Within r²SCAN, Ta₅FeRu₆ (Immm) is found to have a volume of 15 Å³/atom. Within r²SCAN, Mg₅Zn₂O₇ (Pmmn) is found to have a shear modulus of 112 GPa and a Young's modulus of 277 GPa. Within r²SCAN, Sc₃Hf₂N (R-3m) (remark: the magnetic order is undecided) is found to have a magnetic moment of 0.1 μB/atom. AuVO₄ (C2/c) was studied in r2SCAN+U, where its bulk modulus equals 23 GPa. TiP2O7 (R3) was studied in r2SCAN+U+rVV10, where its density equals 2.89 g/cm³. Measurements on TiP2O7 (cubic, Pa-3) find a density of 3.106 g/cm³ (x-ray data). Within PBEsol, KAlSi₃O₈ (P-1) is found to have a density of 2.53 g/cm³ and an energy above competing phases of -16 meV/atom. In the lab, KAlSi3O8 (P-1) shows a density of 2.58 g/cm³ (microcline). SrPH (P2₁/m) was studied in HSEsol, where its magnetic moment equals 0.0 μB/atom. AuReO₄ (Cmcm) was studied in r²SCAN, where its shear modulus equals 6 GPa and its Young's modulus equals 16 GPa. BaCaSi₄O₁₀ (P4/ncc) was studied in r²SCAN, where its density equals 3.08 g/cm³, its energy above competing phases equals 52 meV/atom and its cohesive energy equals 6.33 eV/atom. Within r2SCAN+U, Mn2CrSbO6 (R3) is found to have a volume of 11 Å³/atom. Measurements on Mn2CrSbO6 (P21/c) find a volume of 10.63 Å³/atom (300 K, diffraction). Within r2SCAN+rVV10, Cd₆Zn(SH)S₆Cl (Pm) is found to have a magnetic moment of 0.0 μB/atom. Rb₂PrTe₂I (P-3m1) was studied in r2SCAN+rVV10, where its volume equals 42 Å³/atom.